DFT results

crystal & symmetry & system & lab value & theory & remark & result \\
\hline
Sr3Fe2PbO9 & #164 & - & - & r2SCAN+rVV10 & - & heat of formation -2.17 eV per atom \\
KRbSr2Bi2 & #99 & - & - & DFT-HSE06 & - & computed electronic band gap 1.14 eV \\
BaAgSn & #5 & - & - & DFT-PBEsol & - & density of electronic states g(E) within roughly 0.4 eV on either side of the Fermi level 0.394 states/eV per atom \\
Ac2SH4 & #166 & - & - & PET-OMat-S+D3(BJ) (machine-learned potential) & - & heat of formation -1.08 eV per atom \\
AlSbO4 (aluminium antimonate) & #152 & - & - & DFT (LDA) & - & computed electronic band gap 2.65 eV \\
PtCu2Al & Pmm2 & - & - & SCAN+rVV10 & - & mean atomic volume 12.7 Å3/atom \\
NaLuTe2 & #166 & - & - & DD-r2SCANH & - & computed Eg (direct) 3.494 eV \\
NaHSe (sodium hydroselenide) & #160 & - & - & PET-OMAD-S (machine-learned potential) & - & mean atomic volume 18.8 Å3/atom \\
NaLiAu2F8 & #12 & +3.6% equibiaxial strain in (001) & - & PBE0 & - & computed Eg (direct) 5.397 eV; strain energy per atom 6.774 meV per atom; average of the two in-plane principal stresses (tension taken as positive) 1.874 GPa \\
RhCu4 & #139 & - & - & DFT-PBEsol & - & mean atomic volume 11.9 Å3/atom \\
SnGe3 & #115 & sheared by +2.25% between the [110] and [001] axes & - & DFT-PBEsol & - & density of electronic states g(E) within roughly 0.2 eV on either side of the Fermi level 0.063 states/eV per atom; strain energy per atom 1.822 meV per atom; shear stress component 1.004 GPa \\
ZrW2SSe5 & P3m1 & - & - & DFT (LDA) & - & computed electronic band gap 0.00 eV \\
NbNiB & P-62m & - & NbNiB (Cmcm): volume 11.41 Å³/atom (diffraction) & MACE-MPA-0 (machine-learned potential) & - & mean atomic volume 11.1 Å3/atom \\
Co6Zn3Si2Ge & Cmmm & - & - & DFT-r2SCAN & without LO-TO splitting & maximum zone-center phonon frequency (no LO-TO splitting) 378 cm-1 \\
InCdGaF6 & P312 & +2.4% biaxial strain in the (0001) plane & - & DFT-HSE06 & - & computed electronic band gap 3.54 eV \\
Sr3Li2Mg2P4 & #164 & - & - & DFT-PBEsol & - & direction-averaged hole mass mh (harmonic mean) 0.383 m_e; G_VRH 40.85 GPa; E_VRH 97.13 GPa; elastic stiffness c11 112.0 GPa; elastic stiffness c12 26.79 GPa \\
Zn4S3Te & #156 & - & - & DFT-HSE06 & - & computed electronic band gap 1.24 eV \\
TiPt4Al & #65 & +3% equibiaxial strain in (001), other strain components zero & - & LAK & - & density of electronic states g(E) within roughly 0.2 eV on either side of the Fermi level 0.409 states/eV per atom \\
La3CSb & #221 & - & - & DFT (LDA) & - & lowest zone-centre optic mode frequency (negative when imaginary) 83.75 cm-1 \\
AlPt & P4/mmm & - & - & AM05 & - & density of electronic states g(E) within roughly 0.2 eV on either side of the Fermi level 0.335 states/eV per atom \\
Hf3ZrB2S2 & #156 & - & - & LAK & - & density of electronic states g(E) within roughly 0.2 eV on either side of the Fermi level 0.346 states/eV per atom \\
HgInSe & #187 & - & - & DFT-PBEsol & - & mean atomic volume 30.8 Å3/atom \\
Cd3HgSTe3 & #156 & uniaxial [11-20] strain of -1.5%, laterally clamped & - & Stillinger-Weber (force field) & - & strain energy per atom 1.695 meV per atom; uniaxial normal stress (compression negative) -1.117 GPa \\
SnO2 (tin(IV) oxide) & #62 & - & SnO2 (P42/mnm): volume 11.92 Å³/atom (diffraction) & DFT-r2SCAN & - & mean atomic volume 11.6 Å3/atom \\